AM05 run on FeRu2Al (R-3m) finished: total magnetic moment per atom = 0.00 μB per atom
HSE06 run on Nd3BaN (Pm-3m) finished: total magnetic moment per atom = 2.21 μB per atom
r²SCAN+rVV10 run on C15 TaCo2 finished: total magnetic moment per atom = 1.03 μB per atom
MS0 run on TiAuCl6 (P-1), lattice fixed to that of ZrAuCl6 finished: total magnetic moment per atom = 0.12 μB per atom
r²SCAN+SOC run on Cs2MoOF5 (I4mm), under biaxial strain of -3.6% in the (001) plane finished: total magnetic moment per atom = 0.11 μB per atom
r2SCAN run on YCo2Ni2Sn (Cmmm) finished: total magnetic moment per atom = 0.70 μB per atom
HSE12s run on Ba2MnTeO6 (Fm-3m) (remark: not the ground state) finished: total magnetic moment per atom = 0.50 μB per atom
optB86b-vdW run on Cs4IrO4 (C2/m) finished: total magnetic moment per atom = 0.34 μB per atom
WC run on Fe2AlGe (Fm-3m) finished: total magnetic moment per atom = 0.00 μB per atom
r2SCAN run on MnAu2 (I4/mmm) finished: total magnetic moment per atom = 1.41 μB per atom; vs experimental value: saturation moment per atom 1.16 μB (in a saturating field, field-induced ferromagnetic state, above 20 kOe)
HSE06 run on Zr4CoAg (P4/mmm) finished: total magnetic moment per atom = 0.20 μB per atom
HSE12 run on Ba2SrMn2O8 (R-3m), +1.5% biaxial strain in the (0001) plane, other dimensions held finished: total magnetic moment per atom = 0.31 μB per atom
HSE06 run on MnNi2Zn4 (R-3m) finished: total magnetic moment per atom = 0.80 μB per atom
HSE06 run on MnB (Cmcm) finished: total magnetic moment per atom = 1.47 μB per atom; vs experimental value: saturation moment per atom 0.77 μB (10 K, vibrating-sample magnetometry)
HSE06 run on GdSc5TeO12 (P1) finished: total magnetic moment per atom = 0.37 μB per atom
PBEsol run on Rh2CuNi3 (Cmmm) finished: total magnetic moment per atom = 0.25 μB per atom
AM05 run on Mn2AuGe (P4/mmm) finished: total magnetic moment per atom = 1.32 μB per atom
rev-vdW-DF2 run on CoPt2Fe2 (I4mm) finished: total magnetic moment per atom = 1.59 μB per atom
LDA run on L21 Co2MnGa, [111] axis strained by +4.5%, remaining dimensions unchanged finished: total magnetic moment per atom = 1.01 μB per atom; vs experimental value: unstrained Co2MnGa (L2_1 full Heusler, Fm-3m): saturation moment per atom 0.975 μB (single crystal, 50 K, vibrating sample magnetometry)
optB88-vdW run on Ca2Fe4B4ON (Cmmm) finished: total magnetic moment per atom = 0.40 μB per atom
PBEsol run on Mn2GaBi3 (P-4m2) finished: total magnetic moment per atom = 1.06 μB per atom
PBEsol run on ScCo4Zn (F-43m), +1.5% strain applied along the [111] axis finished: total magnetic moment per atom = 0.74 μB per atom
LDA run on Rb4IrO4 (C2/m) finished: total magnetic moment per atom = 0.33 μB per atom
WC run on Mn2Co3Al (Cmmm), +2.25% biaxial strain in the (100) plane, other dimensions held finished: total magnetic moment per atom = 1.34 μB per atom
PBEsol run on Fe2PtPd (P4/mmm), under biaxial strain of +0.8% in the (001) plane finished: total magnetic moment per atom = 1.64 μB per atom
r²SCAN+SOC run on FeRhAl2 (P4/mmm) finished: total magnetic moment per atom = 0.10 μB per atom
r2SCAN run on TiNb2CN2 (P3m1) finished: total magnetic moment per atom = 0.12 μB per atom
PBEsol+SOC run on Ba3CaFeRuO9 (P3m1) finished: total magnetic moment per atom = 0.35 μB per atom
r2SCAN run on cubic Mn2RuSn (F-43m), under biaxial strain of -1.5% in the (111) plane finished: total magnetic moment per atom = 2.00 μB per atom
r²SCAN+rVV10 run on Ca2CoO3 (P-3m1), lattice fixed to that of Ca2MnO3 finished: total magnetic moment per atom = 0.50 μB per atom
v2-sregTM run on rutile VO2 (P42/mnm), under biaxial strain of +1.5% in the (110) plane finished: total magnetic moment per atom = 0.33 μB per atom
PBEsol+SOC run on RuFeO3 (Amm2) (remark: not the ground state) finished: total magnetic moment per atom = 0.66 μB per atom